DFT results

Crystal & Symmetry & Case & Functional & Remark & Result & experimental value \\
\hline
HfSiO4 & I-4m2 & under +1% of biaxial strain in the (001) plane (on the ordered crystal's own axes) & DFT-PBE & - & lattice constant a 5.888 Å; lattice constant c 8.240 Å & - \\
Ta2Nb2CN3 & P3m1 & neutral Ta vacancy (next to 6 N), 32-atom cell & DFT-PBE & - & density of states within about 0.4 eV of the Fermi level 0.353 states/eV per atom & - \\
tetragonal NbC & I4/mmm & - & PET-MAD-S 1.6 (machine-learned potential) & - & volume 11 Å³/atom & NbC (Fm-3m): volume = 11.16 Å³/atom (diffraction) \\
Mo3S4SeTe & Cm & - & PBE+D3(BJ) & - & hole mass (harmonic mean over directions) 0.902 m_e & - \\
rhombohedral AlGa3InP5 & R3m & (11-20) face, 3.9 Å thin film & DFT-r2SCAN & - & mean distance to the nearest neighbour 2.303 Å; distance between the film's outermost nuclei 2.745 Å; shortest distance between two atoms 2.277 Å & - \\
tetragonal MgHg2S2Se & I-4m2 & (100) face, 4.2 Å thin film & PW91 & - & ionization energy 5.6 eV & - \\
rhombohedral ZnSiCS & R3m & As_{C}, 1 out of 7 & DFT-r2SCAN & doubtful: it relaxed to a cell whose proportions differ from the given one's by over 8% & substitution energy -1.2 eV & - \\
monoclinic NbAlO4 & C2/m & (100) face, 17.4 Å thin film & DFT-PBE & - & theoretical smallest direct gap 3.272 eV & - \\
rutile TiO2 & P42/mnm & (100) face, 11.5 Å thin film & DFT-PBE & doubtful: it includes the strain energy of another functional's geometry & surface energy 0.6 J/m2 & TiO2 (rutile, P42/mnm): mean surface energy = 2.2 J/m² (calorimetry) \\
tetragonal CuCoV & I4mm & (100) face, 6.0 Å thin film & DFT-PBE & - & mean distance to the nearest neighbour 2.351 Å; distance between the film's outermost nuclei 4.674 Å; shortest distance between two atoms 2.276 Å & - \\
Mg2SnGeO6 & R3 & neutral Ge-on-Mg antisite (site 1 of 2), 40-atom cell, from the pure elements & PW91 & doubtful: it includes the strain energy of another functional's geometry & formation energy 5.2 eV & - \\
monoclinic NbAsP & C2/m & (100) face, 4.0 Å thin film & DFT-PBE & - & mean distance to the nearest neighbour 2.539 Å; distance between the film's outermost nuclei 1.853 Å; shortest distance between two atoms 2.484 Å & - \\
Mo3WTe8 & - & sheet & PET-OMat-S (machine-learned potential) & - & formation energy -0.2 eV/atom & - \\
cubic SnZrBa2O6 & Fm-3m & Nb_{Zr}, 1 out of 4 & RPBE & doubtful: the moment doesn't fit the electron count, so bands are partly filled on this k-mesh & net spin moment of the cell 0.778 μB; largest spin moment on one atom 0.552 μB & - \\
YVO4 & I41/amd & (110) surface, 5.0 Å film & DFT-PBEsol & - & surface energy 0.8 J/m2 & - \\
ruthenarsenite (RuAs) & - & (001) face, 6.3 Å thin film & DFT-r2SCAN & - & mean distance to the nearest neighbour 2.437 Å; distance between the film's outermost nuclei 5.465 Å; shortest distance between two atoms 2.413 Å & - \\
LiNbO3-type MgSiO3 & - & (11-20) face, 7.3 Å thin film & r2SCAN+rVV10 & - & ionization energy 6.9 eV & - \\
rock-salt AlAs & Fm-3m & (001) surface, 15.8 Å film & MS2 & - & work function 4.7 eV & - \\
trigonal WZrC & P3m1 & Mn_{Zr}, 1 out of 9 & DFT-PBE & - & density of states within about 0.4 eV of the Fermi level 0.509 states/eV per atom; spin polarisation near the Fermi level 1.14 %; net spin moment of the cell 2.15 μB; largest spin moment on one atom 2.458 μB & - \\
rhombohedral Cd5STe4 & R3m & (11-20) face, 8.9 Å thin film & DFT (LDA) & - & ionization energy 5.5 eV & - \\
orthorhombic BAs & Fmm2 & isolated sheet, 1 monolayer & rVV10 & - & cleavage energy 0.3 J/m2 & - \\
4H-ZnS & P63mc & (10-10) surface, 10.0 Å film & DFT-PBE & - & mean distance to the nearest neighbour 2.282 Å; distance between the film's outermost nuclei 9.338 Å; shortest distance between two atoms 2.189 Å & - \\
GaAlN2 & Cm & neutral Al vacancy (site 3 of 3), 24-atom cell, from the pure elements & DFT-PBEsol & - & formation energy 9.4 eV & - \\
rhombohedral Al2GaInO6 & R3 & V_{Al}^{0} (site 2 of 2), 40-site supercell, all Δμ = 0 relative to the elemental phases & AM05 & doubtful: it includes the strain energy of another functional's geometry & formation energy 11.6 eV & - \\